DFT results

TiSi3O8 (space group C2/m) was studied in HSEsol, where its calculated Eg (direct) equals 3.483 eV.
Mg2AsI (space group R3m) (uniaxial [11-20] strain of -1.5%) was studied in GGA-PBEsol, where its cell length a equals 4.431 Å, its unit-cell edge length c equals 22.19 Å, its density equals 3.346 g cm⁻³, its average distance from each atom to its closest neighbor equals 2.604 Å, its shortest I nearest-neighbour distance equals 2.934 Å and its first-shell I bond distance (max.) equals 3.309 Å.
Within LDA, Li6CuCl8 (space group Fm-3m) is found to have a magnetization M of 0.07 μB per atom.
ZrSn2S2Se4 (space group P3m1) was studied in rev-vdW-DF2, where its volume equals 24.8 Å^3/atom.
Within GGA-PBE, hafnium nitride (space group P63/mmc) (under biaxial strain of -3% in the (0001) plane) (remark: doubtful: the k-mesh, or the interpolation on it, may be too coarse) is found to have an average DOS within approximately ±0.2 eV of the Fermi level of 0.278 states/eV per atom and a ⟨vF⟩ of 5.497 10⁵ m/s.
In the lab, unstrained LiNbO3 (R-3c) shows a = 5.138, c = 13.499 Å (diffraction). In the lab, unstrained LiNbO3 (R3c) shows a density of 4.7 g/cm³ (single crystal, Li-deficient). paraelectric LiNbO3 (space group R-3c) (+1% biaxial strain in the (0001) plane) was studied in GGA-PBE, where its cell length a equals 5.274 Å, its unit-cell edge length c equals 13.69 Å, its density equals 4.468 g cm⁻³, its average distance from each atom to its closest neighbor equals 2.004 Å, its shortest Li nearest-neighbour distance equals 2.023 Å and its first-shell Li bond distance (max.) equals 2.023 Å.
Experiment gives CsI (Pm-3m) a bulk modulus of 12.6 GPa (295 K, average of room-temperature measurements in Landolt-Börnstein). CsCl-type cesium iodide was studied in GGA-PBE, where its B0 equals 10 GPa.
Within GGA-PBEsol, Ga5AlAs6 (space group Cm) is found to have a density of 5.021 g cm⁻³, an average distance from each atom to its closest neighbor of 2.450 Å, a cell length a of 14.87 Å, a lattice parameter b of 4.000 Å, a unit-cell edge length c of 9.544 Å and a β (conventional cell) of 105.9 °.
Within SevenNet-0 (machine-learned potential), Pt2Ge (space group P63/mmc) (remark: doubtful: it relaxed to a cell whose proportions differ from the given one's by over 8%) is found to have a volume of 15.8 Å^3/atom.
TiCrCo2B2 (space group P-62m) was studied in GGA-PBE, where its cell length a equals 8.133 Å and its unit-cell edge length c equals 3.044 Å.
When Ni (Fm-3m) is measured, the saturation moment per atom is 0.6 μB (bulk value). Ni (space group Fm-3m) was studied in r²SCAN, where its magnetization M equals 0.73 μB per atom.
ThRu2Ge2 (space group I4/mmm) was studied in LDA, where its average DOS within approximately ±0.2 eV of the Fermi level equals 0.491 states/eV per atom.
SnSi9 (space group I-4) was studied in GFN1-xTB (tight binding), where its speed of sound (shear waves, polycrystal) equals 3.999 km/s and its θD from elastic constants equals 468.7 K.
Within HSE, YGa3N4 (space group Cmmm) (in the YSc3N4 lattice) is found to have a calculated energy band gap of 0.00 eV.
GeSi2N4 (space group Pm) (uniaxial [001] strain of +1.6%) was studied in r²SCAN, where its calculated energy band gap equals 4.16 eV.
Cd3SnSe3Te (space group P3m1) was studied in PET-OMAD-S (machine-learned potential) (remark: without LO-TO splitting), where its maximum zone-center phonon frequency (no LO-TO splitting) equals 179 cm-1.
Experiment gives GaAs (F-43m) a volume of 22.59 Å³/atom (diffraction). Within GFN1-xTB (tight binding), wurtzite GaAs (space group P63mc) is found to have a volume of 24.1 Å^3/atom.
In experiments on Mg0.4Zn0.6O (alloy, wurtzite, P63mc), the optical gap is 4.35 eV (film, 298 K, direct-gap plot, excitonic edge, barrier layer, optical transmittance). Within GGA-PBEsol, ordered Mg0.4Zn0.6O (space group Imm2) (under biaxial strain of -1.5% in the (001) plane) is found to have a calculated energy band gap of 1.51 eV.
BaCaMn2Bi4 (space group P4mm) (under biaxial strain of -2% in the (100) plane) was studied in GGA-PBE (remark: not the ground state; doubtful), where its average DOS within approximately ±0.2 eV of the Fermi level equals 0.585 states/eV per atom.
Within rVV10, GaGe (space group P63mc) is found to have an average DOS within approximately ±0.2 eV of the Fermi level of 0.387 states/eV per atom.
Mg2CdZnS4 (space group Pm) (in the Mg2CdZnSe4 lattice) was studied in HSE06@PBE, where its calculated energy band gap equals 2.62 eV.
A sheet of Sc2BiSbSe4Te2 was studied in r²SCAN, where its hole conductivity effective mass (directional harmonic mean) equals 0.416 mₑ.
Within LDA, TiNbV2N4 (space group P3m1) (under biaxial strain of -4.5% in the (0001) plane) is found to have an average DOS within approximately ±0.2 eV of the Fermi level of 0.559 states/eV per atom, a strain energy of 93.74 meV atom⁻¹ and a mean biaxial stress (tension positive) of -10.09 GPa.
Within PET-OMat-S (machine-learned potential), HfWCrC3 (space group P3m1) is found to have a GH of 161.5 GPa, an isotropic Young's modulus in the Voigt–Reuss–Hill (VRH) scheme of 402.3 GPa, a C11 of 473.5 GPa, a C12 of 169.7 GPa, a C13 of 169.0 GPa and a C33 of 411.5 GPa.